Computed values

formula; symmetry; method; remark; average volume per atom [Å³ per atom]; observed
fluorite titanium dioxide; Fm-3m; vdW-DF-C09; -; 9; TiO2 (P42/mnm): volume 10.41 Å³/atom (diffraction)
Hf5CrN6; C2/m; r2SCAN+rVV10; not the ground state; 11; -